HSE06 run on YTaN2O [Fmmm, #69] finished: calculated band gap = 1.82 eV [measured: YTaN2O (alloy, Pnma): band gap 2.1 eV (diffuse reflectance)]
HSE06 run on FeSbO4 [I41md, #109], (001) biaxial strain, ε = -2.4% finished: calculated band gap = 2.83 eV